Computed values

ordered Sn₁.₅Ge₁.₅N₄ in Imm2 by GGA-PBE → theoretical smallest direct gap 0.242 eV
CsGaOS in Pmm2 by TPSS → theoretical smallest direct gap 0.720 eV
ordered Mg₀.₅Zn₀.₅O in C2/m, uniaxial strain ∥ [100]: -3.6%, transverse dimensions constant by HSE06@PBE → theoretical smallest direct gap 4.622 eV [lab value: Mg0.5Zn0.5O (alloy, P63mc): band gap 4.5 eV (film)]
cubic barium metastannate by GW (G₀W₀@PBE) → theoretical smallest direct gap 2.560 eV [lab value: smallest direct gap 3.1 eV (cubic perovskite, single crystal, optical transmission)]
MgGe2ZrO5 in P3m1, +1.5% biaxial strain in the (0001) plane by LDA → theoretical smallest direct gap 1.243 eV
Ca₃NAs in Pnma, under biaxial strain of +0.5% in the (010) plane by PBE0@PBE → theoretical smallest direct gap 2.580 eV
ordered Hf₀.₂₅Zr₀.₇₅O₂ in P1, uniaxial strain ∥ [001]: +3%, transverse dimensions constant by HSE06@PBE → theoretical smallest direct gap 5.758 eV
MoSeTe in P-3m1 by rev-vdW-DF2 → theoretical smallest direct gap 1.229 eV
LaYGeI₂, freestanding sheet, under an in-plane biaxial strain of -1.5% by HSE06@PBE → theoretical smallest direct gap 0.871 eV
AgBiO2 in R-3m by HSEsol → theoretical smallest direct gap 3.033 eV
InPS₄ in I4̄, under biaxial strain of -2% in the (001) plane by GLLB-SC → theoretical smallest direct gap 4.098 eV [lab value: unstrained InPS4 (I-4): band gap 3.44 eV]
HgZnS2 in Cm, -0.8% biaxial strain in the (001) plane by GGA-PBEsol → theoretical smallest direct gap 0.402 eV
ordered Hg₀.₂₅Zn₀.₇₅S in Pm, pressure: 1.5 GPa by WC → theoretical smallest direct gap 1.137 eV
CdI2-type hafnium(IV) sulfide by PBE+D3(BJ) → theoretical smallest direct gap 1.798 eV
ordered Cd₀.₅Zn₀.₅Te in P4̄m2 by GGA-PBE → theoretical smallest direct gap 0.725 eV
KLaHf₂S₆ in P4/mmm by HSE → theoretical smallest direct gap 1.559 eV
AlB₃N₄ in R3m, pressure: 4.5 GPa by HSE06+D3(BJ) → theoretical smallest direct gap 5.395 eV
PbCdSe₂ in R3̄m, under biaxial strain of +3% in the (0001) plane by GGA-PBE → theoretical smallest direct gap 0.464 eV
WCr₃O₁₂ in Pm, under biaxial strain of +3% in the (001) plane by rVV10 → theoretical smallest direct gap 1.265 eV
GaSb₄As₅ in Cm by HSE06@PBE → theoretical smallest direct gap 1.278 eV
ordered In₀.₂₅Ga₀.₅Al₀.₂₅As in Pm by B3PW91 → theoretical smallest direct gap 1.096 eV
K3NaCr2O8 in P-3m1 by PBE+D2 → theoretical smallest direct gap 2.934 eV
Sn₂CSiO₈ in Cmmm by PBE0 (remark: doubtful: the step to a band edge, which was taken from another method's bands, may not hold here) → theoretical smallest direct gap 2.611 eV
ordered Zr₀.₅Ti₀.₅O₂ in P4̄m2 by PW91 → theoretical smallest direct gap 2.351 eV [lab value: Zr0.5Ti0.5O2 (alloy, Pbcn): band gap 3.65 eV (diffuse reflectance at room temperature)]
ScYN₂ in P4/mmm by r²SCAN0 → theoretical smallest direct gap 1.940 eV
Sc4InAl2GaN8 in P2/m by HSE03 → theoretical smallest direct gap 1.818 eV
MgGeO3 in P4mm by HSE → theoretical smallest direct gap 4.110 eV [lab value: MgGeO3 (Pbca): optical gap 5.68 eV (polycrystal, 295 K, diffuse reflectance)]
ordered Al₀.₅Ga₁.₅O₃ in Cm, under biaxial strain of +1% in the (010) plane by TPSS → theoretical smallest direct gap 2.757 eV [lab value: Al0.5Ga1.5O3 (alloy, monoclinic beta, C2/m): band gap 5.15 eV (film, XPS energy loss onset)]
Zn₂InAlO₅ in P6₃/mmc by HSE06@PBE → theoretical smallest direct gap 3.502 eV
rutile SnO2 in P42/mnm by GW (G₀W₀@PBE) → theoretical smallest direct gap 2.457 eV [lab value: band gap 3.6 eV (300 K, optical)]
anti-Ruddlesden-Popper Ca4Sb2O in I4/mmm, on the lattice of Ca4Bi2O by HSE06@PBE → theoretical smallest direct gap 2.056 eV
cubic BaZrO3 in Pm-3m, -1.5% biaxial strain in the (001) plane by GW (G₀W₀@PBEsol) → theoretical smallest direct gap 4.919 eV [lab value: unstrained BaZrO3 (cubic perovskite, Pm-3m): smallest direct gap 4.86 eV (UV-visible transmittance)]